## PdV2Te6 (C2/m, no. 12)
rev-vdW-DF2 results
V/N: 24 Å³ per atom

## HfO2 (Pca21, no. 29)
PET-OMat-S (machine-learned potential) results
V/N: 11 Å³ per atom
expt.: HfO2 (P21/c): volume 11.53 Å³/atom (diffraction)

## Nb4MnRu (Pmma)
DFT (r2SCAN) results
V/N: 16 Å³ per atom

## MnRhCoAl (F-43m, no. 216)
DFT (LDA) results
V/N: 12 Å³ per atom

## GaAl2PAs2 (Imm2), -1% biaxial strain in the (100) plane
PET-OMat-S+D3(BJ) (machine-learned potential) results
V/N: 22 Å³ per atom

## Mn4Pd8MgGaBi2 (C2/m, no. 12)
DFT-PBEsol results
V/N: 16 Å³ per atom

## Mg2Pb3S4Se (Imm2, no. 44)
PET-OMAD-S (machine-learned potential) results
V/N: 30 Å³ per atom

## B2 RuGa (Pm-3m), +0.75% biaxial strain in the (001) plane
hybrid DFT (HSE06) results
V/N: 14 Å³ per atom
expt.: unstrained RuGa (Pm-3m): volume 13.64 Å³/atom (diffraction)